Calculated properties

| formula | symmetry | case | method | remark | result | experimental value |
|---|---|---|---|---|---|---|
| Ta2GaC MAX phase | P63/mmc | +2.4% uniaxial strain along [1-100] | hybrid DFT (HSE06) | without LO-TO splitting | highest zone-center phonon frequency 697 cm-1 | - |
| L10 TaIr | - | - | rev-vdW-DF2 | - | density of states within about 0.2 eV of the Fermi level 0.729 states/eV per atom; mean Fermi velocity 6.463 10⁵ m/s | - |
| LaHf<sub>2</sub>CoIr | Cmcm | - | BLYP | - | density of states within about 0.2 eV of the Fermi level 0.808 states/eV per atom | - |
| tantalum monophosphide (TaP) | I4<sub>1</sub>md | - | DFT (r2SCAN) | - | highest zone-centre vibration of the computed cell 412.8 cm⁻¹ | - |
| PtNi | R-3m | - | DFT (r2SCAN) | - | net magnetic moment 0.56 μB/atom | Ni0.5Pt0.5 (alloy, Fm-3m): saturation moment per atom = 0.22 μB (average moment per atom) |
| Ca4MgSe5 | R-3m | - | DFT-PBEsol | without LO-TO splitting | highest zone-center phonon frequency 284 cm-1 | - |
| NbAl | Cmmm | - | hybrid DFT (HSE06) | - | density of states within about 0.2 eV of the Fermi level 0.324 states/eV per atom; mean Fermi velocity 6.560 10⁵ m/s | - |
| Ca<sub>2</sub>AlSbO<sub>6</sub> | C2/m | - | DFT-PBEsol | - | formation energy -2.61 eV/atom | - |
| Ba<sub>3</sub>GeO<sub>5</sub> | P-43m | - | SevenNet-l3i5 (machine-learned potential) | without LO-TO splitting | highest zone-center phonon frequency 683 cm-1 | - |
| Ni<sub>4</sub>AgIn | Cmmm | - | DFT-PBEsol | - | lowest optical phonon at the zone centre (negative if imaginary) 106.0 cm⁻¹ | - |
| InAl<sub>2</sub>GaP<sub>2</sub>Sb<sub>2</sub> | Pm | - | DFT (r2SCAN) | - | lowest optical phonon at the zone centre (negative if imaginary) 52.83 cm⁻¹ | - |
| 3R-MoS2 | R3m | +1% uniaxial strain along [1-100] | LDA+SOC | - | volume 17.0 Å³/atom | unstrained MoS2 (R3m): volume = 17.61 Å³/atom (diffraction) |